Simulation summary

PdPt₃Mo₂ (Pmm2, orthorhombic), -1% equibiaxial strain in (001) by LDA (VWN) → near-Fermi-level density of states (DOS, window half-width ≈ 0.2 eV) 0.598 states/eV per atom
cubic HfSnO₃ by PBEsol → second-order elastic constant C44 65.28 GPa, Poisson's ratio (Hill) 0.293, longitudinal acoustic velocity (polycrystalline average) 5.976 km/s, polycrystalline shear wave velocity 3.234 km/s, Debye temperature (elastic) 448.8 K
Hg₂MnLu (P4/mmm, tetragonal), +1% equibiaxial strain in (100) by MACE-MPA-0 (machine-learned potential) → cell volume per atom 21 Å3/atom
TiSiC₂ (P6₃mc, hexagonal), applied [1-100]–[0001] shear of +3.38% by PBEsol → hole eff. mass (directional harmonic avg.) 0.576 mₑ
magnesium metagermanate (P4mm, tetragonal) by LDA → wavenumber of the lowest-lying optical phonon at the Brillouin zone centre (negative if imaginary) -61.50 cm^-1
ZrTi4N5 (Immm), +1% biaxial strain in the (001) plane by GFN1-xTB (tight binding) → cell volume per atom 9 Å3/atom
CuBiBr2I2 (P2/m), at 1.5 GPa by LDA+U (remark: doubtful) → hole eff. mass (directional harmonic avg.) 0.641 mₑ
InSbSTe₂ (R3m, rhombohedral) by LDA → cell volume per atom 27 Å3/atom
K2VNbO6 (Fm-3m) by rSCAN → cell volume per atom 12 Å3/atom
palladium(II) metaarsenate (P-31m, trigonal) by PET-OMat-S (machine-learned potential) → second-order elastic constant C44 41.68 GPa, Poisson's ratio (Hill) 0.298, longitudinal acoustic velocity (polycrystalline average) 6.078 km/s, polycrystalline shear wave velocity 3.260 km/s, Debye temperature (elastic) 485.8 K
Ta₃Hf₂C₅ (C2/m, monoclinic) by PET-MAD-S 1.6 (machine-learned potential) → B_0 243 GPa
MnPdCo₂ (P2₁/m, monoclinic) by PBEsol → near-Fermi-level density of states (DOS, window half-width ≈ 0.2 eV) 1.416 states/eV per atom, near-E_F spin polarization -15.77 %, largest single-site spin moment (m_max) 1.441 Bohr magnetons
Cd₄STe₃ (Pmm2, orthorhombic) by PBEsol (remark: doubtful) → hole eff. mass (directional harmonic avg.) 0.137 mₑ
calcium difluoride (Pnma, orthorhombic), uniaxial strain ε = -1% along [010] by r²SCAN → a 5.951 Å, cell length b 3.528 Å, cell parameter along the c axis 7.015 Å, density 3.521 g/cm³, ⟨d_NN⟩ 2.319 Å, shortest bond length from Ca to its first coordination sphere 2.286 Å; vs observed: CaF2 (Pnma): a = 6.018, b = 3.614, c = 7.023 Å (single crystal, single-crystal X-ray diffraction, on the paper's own axes); unstrained CaF2 (cubic, Fm-3m): density 3.18 g/cm³ (293 K)
AlGaIn₂O₆ (P-6m2, hexagonal) by SevenNet-l3i5+D3(BJ) (machine-learned potential) → polycrystalline shear modulus in the Voigt-Reuss-Hill approximation 77.41 GPa, VRH Young's modulus 202.8 GPa, second-order elastic constant C11 267.4 GPa, second-order elastic constant C12 146.2 GPa, second-order elastic constant C13 123.3 GPa, second-order elastic constant C33 277.4 GPa
PtPdAu2 (P2/m), -0.75% uniaxial strain along [100] by LDA (remark: doubtful: the average over energy may be far from the value at the Fermi level itself, and can even change the other way) → near-Fermi-level density of states (DOS, window half-width ≈ 0.4 eV) 0.623 states/eV per atom
MnLiGe₂O₆ (C222, orthorhombic) by PBE+U → largest single-site spin moment (m_max) 3.780 Bohr magnetons
WVO₅ (Pmn2₁, orthorhombic) by PBE → density 5.638 g/cm³, ⟨d_NN⟩ 1.783 Å, a 3.803 Å, cell length b 4.007 Å, cell parameter along the c axis 12.17 Å
As₂P₅Cl₃ (Cm, monoclinic) by LDA → calculated band gap 0.0 eV
SnGeSb4Te8, sheet by PBEsol (remark: doubtful) → IP 5.1 eV
Pd₂Pt₂GeSi₃ (Pm, monoclinic) by PBEsol → a 5.619 Å, cell length b 3.561 Å, cell parameter along the c axis 6.041 Å, density 10.44 g/cm³, ⟨d_NN⟩ 2.441 Å, β (conventional cell) 90.03 °
Sr2TiSnO6 (P4/mmm) by LDA → a 5.573 Å, cell parameter along the c axis 3.958 Å, density 5.915 g/cm³, ⟨d_NN⟩ 2.111 Å, shortest bond length from O to its first coordination sphere 1.920 Å, longest O bond length in the first coordination shell 2.021 Å
ZrSnS2Se2 (P3m1) by PBE+D3(BJ) → density 5.012 g/cm³, ⟨d_NN⟩ 2.619 Å, a 3.720 Å, cell parameter along the c axis 11.95 Å, mean Zr-site bond distance (CN = 6) 2.628 Å
magnesium silicon nitride (P3m1, trigonal) by SevenNet-l3i5 (machine-learned potential) → cell volume per atom 11 Å3/atom
MoZrSi₄ (F222, orthorhombic) by MACE-MPA-0 (machine-learned potential) → formation enthalpy -0.4 eV/atom
L10 CuNi by r²SCAN → average Fermi velocity 3.379 10⁵ m/s
CsH2PO4 (P21/m) by LAK (remark: doubtful) → hole eff. mass (directional harmonic avg.) 5.434 mₑ
lithiophilite (lithium manganese(II) phosphate), uniaxial strain ε = -1.5% along [001] by r²SCAN (remark: not the ground state) → largest single-site spin moment (m_max) 4.573 Bohr magnetons; vs observed: unstrained LiMnPO4 (olivine, Pnma): ordered moment 5.2 μB (for Mn, neutron diffraction)
TaBiBa₂O₆ (R-3, rhombohedral), -3% biaxial strain parallel to (0001), zero out-of-plane strain by PBE → ⟨d_NN⟩ 2.155 Å, shortest bond length from Ba to its first coordination sphere 2.669 Å, longest Ba bond length in the first coordination shell 2.669 Å
W₂CoTa (F-43m, cubic) by r2SCAN+rVV10 (remark: not the ground state) → near-Fermi-level density of states (DOS, window half-width ≈ 0.2 eV) 0.401 states/eV per atom, average Fermi velocity 3.540 10⁵ m/s, near-E_F spin polarization 21.72 %, largest single-site spin moment (m_max) 1.635 Bohr magnetons
lithium hexafluoromanganate(IV) (P4₂/mnm, tetragonal), -0.8% equibiaxial strain in (001) by RPBE (remark: doubtful) → effective mass of electrons 3.45 mₑ
In₃P₂As (P3m1, trigonal) by GFN1-xTB (tight binding) → cell volume per atom 27 Å3/atom